orthorhombic Ho₂ZrS₅ [Pnma, no. 62] by r2SCAN → mean longitudinal polar phonon 36 meV
orthorhombic GdNiO₃ by r2SCAN+U → magnetic moment 1.60 μB/atom [lab value: saturation moment per atom = 1.5 μB (powder, in a saturating field, 2 K, magnetization to 14 T)]